formula, space group, system, method, remark, result, lab value
Zr2SrBaO6, No. 38, -, vdW-DF2, doubtful, hole mass (harmonic mean over directions) 1.317 m_e, -
PbSiCSn, No. 156, -, PW91, -, density of states within about 0.2 eV of the Fermi level 0.309 states/eV per atom; mean Fermi velocity 7.817 10⁵ m/s, -
Ta6Cr3Ni3C2, Imm2, -, PBE, -, formation energy -0.3 eV per atom, -
PbGe5C2, No. 156, under an applied pressure of 0.5 GPa, rev-vdW-DF2, -, change in volume -0.696 %, -
CaLi2I4, No. 111, -, PET-OMAD-S (machine-learned potential), -, volume 38 Å³ per atom, -
B2 AlRu, -, -, PBE, -, density of states within about 0.2 eV of the Fermi level 0.804 states/eV per atom; mean Fermi velocity 5.513 10⁵ m/s; shear modulus (Hill average) 106.4 GPa; Young's modulus (Hill average) 271.0 GPa; elastic constant C11 313.4 GPa; elastic constant C12 142.7 GPa, "shear modulus = 106 GPa (polycrystal, experimental column of Table 8), Young's modulus = 271 GPa (polycrystal, experimental column of Table 8)"
Be2HgS3, No. 186, -, PBE, -, hole mass (harmonic mean over directions) 0.583 m_e; shear modulus (Hill average) 37.90 GPa; Young's modulus (Hill average) 96.64 GPa; elastic constant C11 109.4 GPa; elastic constant C12 43.26 GPa, -
Fe2CoPt, R3m, -, EAM (force field), without LO-TO splitting, highest zone-center phonon frequency 276 cm⁻¹, -
AuCsTe, No. 51, "(001) biaxial strain, ε = -1.2%", HSE06@PBE, -, computed band gap 1.6 eV, -
GaInPAs, No. 115, "(001) biaxial strain, ε = +0.75%", LDA, -, lowest optical phonon at the zone centre (negative if imaginary) 49.55 cm⁻¹, -
WMoSe2Te2, Imm2, +3% uniaxial strain along [001], PBE+D3(BJ), -, longest distance from W to its first shell of neighbours 2.739 Å; mean transverse strain -0.521 %, -
rock-salt BaSe, -, "(001) biaxial strain, ε = +1.5%", GW (G0W0@PBE), -, computed smallest direct gap 3.304 eV, "unstrained BaSe (NaCl type, Fm-3m): smallest direct gap = 3.66 eV (single crystal, 2 K, direct gap at X point)"
EuGe2-type BaSi2, -, -, rSCAN, -, density of states within about 0.2 eV of the Fermi level 0.299 states/eV per atom; mean Fermi velocity 5.738 10⁵ m/s, -
LaNi4Cu, P-6m2, -, PBE, "doubtful: the run may have ended in a false, metastable or unconverged electronic or spin state", net magnetic moment 0.0 μB per atom, -
TiZrPb2O6, No. 25, -, PBE, -, static dielectric constant 143, "PbZr0.5Ti0.5O3 (alloy, P4mm): static permittivity = 641 (298 K, capacitance bridge)"
TaAlPb2O6, No. 123, -, MACE-MPA-0 (machine-learned potential), without LO-TO splitting, highest zone-center phonon frequency 676 cm⁻¹, -